Simulation summary

According to r²SCAN, Mg5NiPt4 (space group P4/mmm) has a Ni 3d orbital occupancy per atom of 9.1, an occupied Ni 3d band center relative to the Fermi level of -1.55 eV, a Pt 5d orbital occupancy per atom of 9.4 and an occupied Pt 5d band center relative to the Fermi level of -3.33 eV. At the r²SCAN level, RbInS2O8 (space group C2/m) shows an electron density-of-states effective mass of 0.77 m_0, a 300 K effective density of conduction-band states N_C of 1.7e+19 per cm³, an E_CB2 − E_CB1 of 2.50 eV, a hole effective mass m_h* of 4.7 m_0, a m*_DOS,h of 5.0 m_0 and a hole effective density of states (Nv) at 300 K of 2.8e+20 per cm³. At the r²SCAN+rVV10 level, CeSr3S7 (space group Imm2) shows a Ce 5d orbital occupancy per atom of 2.2, a Ce 4f orbital occupancy per atom of 1.0, a centre of gravity of the occupied Ce 4f states with respect to the top of the valence band of -0.92 eV, a S 3p orbital occupancy per atom of 4.8 and a centre of gravity of the occupied S 3p states with respect to the top of the valence band of -2.10 eV. At the r²SCAN level, Au6Cu5Hf (space group Immm) shows a Hf 5d orbital occupancy per atom of 3.1, an occupied Hf 5d band center relative to the Fermi level of -3.62 eV, a Cu 3d orbital occupancy per atom of 9.8, an occupied Cu 3d band center relative to the Fermi level of -2.67 eV, an Au 5d orbital occupancy per atom of 9.7 and an occupied Au 5d band center relative to the Fermi level of -5.07 eV. At the r²SCAN level, TbCsP4O12 (space group P21) shows a Cs 5p orbital occupancy per atom of 6.0, a centre of gravity of the occupied Cs 5p states with respect to the top of the valence band of -5.47 eV, a Tb 5d orbital occupancy per atom of 1.1, a centre of gravity of the occupied Tb 5d states with respect to the top of the valence band of -3.61 eV, a P 3p orbital occupancy per atom of 1.1 and a centre of gravity of the occupied P 3p states with respect to the top of the valence band of -5.53 eV. According to r²SCAN+rVV10, monocarboaluminate (Ca4Al2(CO3)(OH)12·5H2O) has an Al 3p orbital occupancy per atom of 0.7, a centre of gravity of the occupied Al 3p states with respect to the top of the valence band of -3.99 eV, a H 1s orbital occupancy per atom of 0.3, a centre of gravity of the occupied H 1s states with respect to the top of the valence band of -6.14 eV, a C 2p orbital occupancy per atom of 1.4 and a centre of gravity of the occupied C 2p states with respect to the top of the valence band of -5.68 eV. At the r²SCAN level, Yb3Li4Ge2N6 (space group C2/m) shows a CIELAB lightness L* of 45, an a* of 2, a b* value of -4 and a CIELAB chroma C* of 5. At the r²SCAN level, NaLi2NpO4 (space group Cm) shows a formation energy of -2.62 eV atom⁻¹. At the r²SCAN level, Zn8Ag3Mg (space group P3m1) shows an EFG V_zz (Mg) of 0.09 ×10²¹ V/m², an asymmetry parameter η of the Mg EFG tensor of 0.00, an absolute value of the nuclear quadrupole coupling constant of magnesium of 0.423 MHz and a highest Mg NQR frequency of 0.127 MHz. According to r²SCAN+rVV10 shifted to the HSE06 gap, PaLiRb2Te4 (space group P2/m) has a refractive index n_b at 589 nm of 2.54, a refractive index approximately perpendicular to (001) at a wavelength of 589 nm of 2.71 and a refractive index at 589 nm in a direction 8° from the a axis of 3.34. According to r²SCAN+rVV10, GaAg2Cl6 (space group C2/c) has an occupied Cl 3p band center relative to the Fermi level of -2.78 eV. According to r²SCAN+U, MnMgO4 (space group C2221) has a density ρ of 3.33 g/cm³. According to r²SCAN, GaZnZr (space group Pnma) has a reflectivity for light of wavelength 450 nm of 46 %, a reflectivity for light of wavelength 550 nm of 48 %, a reflectivity for light of wavelength 633 nm of 49 % and a reflectivity for light of wavelength 650 nm of 49 %. According to r²SCAN, B19 PtV (space group Pmma) has an atomic volume of 14.3 Å3/atom. As measured, PtV (P4/mmm) has a volume of 14.08 Å³/atom (diffraction). At the r²SCAN+U level, nickelaustinite CaNiAsO5H shows an EFG V_zz (As) of 3.61 ×10²¹ V/m², an asymmetry parameter η of the As EFG tensor of 0.88, an absolute value of the nuclear quadrupole coupling constant of arsenic of 27.1 MHz and a highest As NQR frequency of 15.2 MHz. At the r²SCAN level, Cu3Ti3N (space group Fd-3m) shows a Ti 3d orbital occupancy per atom of 2.8, an occupied Ti 3d band center relative to the Fermi level of -2.12 eV, a Cu 3d orbital occupancy per atom of 9.7, an occupied Cu 3d band center relative to the Fermi level of -3.37 eV, a N 2p orbital occupancy per atom of 4.2 and an occupied N 2p band center relative to the Fermi level of -5.32 eV.